Computed values

[LDA] hcp Ru (space group P63/mmc), +2% biaxial strain in the (0001) plane, other dimensions held: N(E) within ~0.2 eV of E_F = 0.834 states/eV per atom, Fermi-surface average of v_F = 6.303 10⁵ m/s, total energy per atom referenced to zero strain = 27.07 meV per atom, average in-plane stress (σ_xx + σ_yy)/2 (tensile > 0) = 15.42 GPa
[revPBE] trigonal MoSiC2 (space group #156), P3m1 order with 25% unlike pairs: N(E) within ~0.4 eV of E_F = 0.406 states/eV per atom
[PET-OMat-S (machine-learned potential)] rhombohedral Ca2LaFeO6 (space group #148): minimum optical phonon frequency ω_min at the Γ point (imaginary modes negative) = 144.9 cm-1
[PBEsol] layered perovskite Sr2MoO4, at 12 GPa: N(E) within ~0.2 eV of E_F = 0.319 states/eV per atom
[GFN1-xTB (tight binding)] orthorhombic NbW2MoSe8 (space group #25), -0.75% biaxial strain in the (010) plane: volume per atom = 18 Å³ per atom
[HSE06@PBE] HfSi3O8 (space group P3m1), on the lattice of GeSi3O8: calculated minimum direct band gap = 6.262 eV
[RPBE] Sb2Hf2O7 (space group Fd-3m) (remark: doubtful: it includes the strain energy of another functional's geometry): ΔH_f = -2.2 eV/atom
[B3LYP] trigonal ordered LiCl0.5Br0.5 (space group #156), +2% biaxial strain in the (0001) plane, other dimensions held: calculated energy band gap = 6.7 eV
[HSE06] hexagonal Si4C3Ge (space group #186), -4.5% uniaxial strain along [0001], other dimensions held: calculated minimum direct band gap = 0.342 eV
[r2SCAN] L10 NiFe: magnetization M = 1.7 μB/atom [expt.: Fe0.5Ni0.5 (alloy, Fm-3m): saturation moment per atom = 1.69 μB (experimental value quoted from Swartzendruber et al.)]
[revPBE+D3(BJ)] calcium dichloride (CaCl2), atomically thin sheet, -1.2% biaxial strain in its plane: electron affinity = 2.4 eV
[PBE] hexagonal CaCdGeP2 (space group #186), +1% uniaxial strain along [11-20] (remark: doubtful: the gap is so narrow that the bands may be crossed or inverted): calculated minimum direct band gap = 0.103 eV
[LDA] In4PAsSb2 (space group R3m) (remark: doubtful: it includes the strain energy of another functional's geometry): ΔH_f = -0.1 eV/atom
[r2SCAN] monoclinic KAu3S2 (space group #12): unit cell dimension a = 18.24 Å, lattice parameter b = 4.417 Å, c-axis length = 8.695 Å, mass per unit volume = 7.283 g/cm^3, average nearest-neighbour interatomic distance = 2.467 Å, ∠(a, c) of the conventional cell = 115.4 °
[PBEsol] defect chalcopyrite mercury selenogallate (space group #82), +1.5% uniaxial strain along [001] (remark: doubtful): mean high-frequency relative permittivity = 9.055, polarization-averaged long-wavelength refractive index = 3.009
[PBEsol] tetragonal Ba3Sn2Te7 (space group #139), at 1 GPa: relative change in volume ΔV/V_0 = -2.827 %
[CHGNet 0.3.0 (machine-learned potential)] trigonal ordered ZnS0.5Se0.5 (space group #156): volume per atom = 22 Å³ per atom
[EAM (force field)] Fe2CoNi (space group Pmm2) (remark: without LO-TO splitting): top zone-centre optical mode = 297 cm-1
[WC] In2BN3 (space group P3m1) (remark: doubtful: the gap is so narrow that the bands may be inverted): average electron effective mass = 0.07 m0
[PBEsol] tetragonal ordered Ge0.5Si2.5N4 (space group #82), +1.5% biaxial strain in the (100) plane: total (electronic + ionic) dielectric constant = 10
[PBEsol] ordered ZrS1.25Se0.75, atomically thin sheet: electron affinity = 5.3 eV
[PBE] WMoRu6 (space group P-6m2), -4.5% biaxial strain in the (11-20) plane, other dimensions held: average nearest-neighbour interatomic distance = 2.595 Å, min. Mo–1NN distance = 2.595 Å, maximum distance from Mo to its first-shell neighbors = 2.749 Å
[PBEsol] monoclinic CoPt3Ge2Si2 (space group #6), on the lattice of CoNi3Ge2Si2: calculated energy band gap = 0.0 eV
[PBEsol] trigonal ordered Ge0.25Si0.75 (space group #156), at 1 GPa: calculated energy band gap = 0.3 eV
[PBE] tetragonal PdNi9Al2 (space group #123), -1% biaxial strain in the (001) plane: relative change in the (001) interplanar spacing = 1.245 %
[PBEsol] rhombohedral strontium titanium oxide (SrTiO3) (space group #160), on the lattice of BaTiO3: total (electronic + ionic) dielectric constant = 75 [expt.: unstrained SrTiO3 (Pm-3m): static permittivity = 310 (293 K)]
[r2SCAN] Ge4Se3S (space group Pc) (remark: doubtful: it includes the strain energy of another functional's geometry): total energy with respect to the Pm-ordered phase = -0.514 meV per atom
[MACE-MPA-0 (machine-learned potential)] monoclinic MgBi2SnO6 (space group #8): volume per atom = 14 Å³ per atom
[PBEsol] monoclinic RbBiO2 (space group #15): calculated minimum direct band gap = 2.115 eV
[PBE] monoclinic sodium biselenate (NaHSeO4) (space group #14), +2.4% uniaxial strain along [001], other dimensions held: total energy per atom referenced to zero strain = 0.599 meV per atom, uniaxial normal stress (compression negative) = 0.717 GPa
[PBEsol] La2MnCoSi2 (space group P-4m2), +1.2% uniaxial strain along [110]: N(E) within ~0.2 eV of E_F = 0.895 states/eV per atom, total energy per atom referenced to zero strain = 1.561 meV per atom
[RPBE] trigonal MnSnNSb (space group #156) (remark: doubtful: it includes the strain energy of another functional's geometry): ΔH_f = 0.3 eV/atom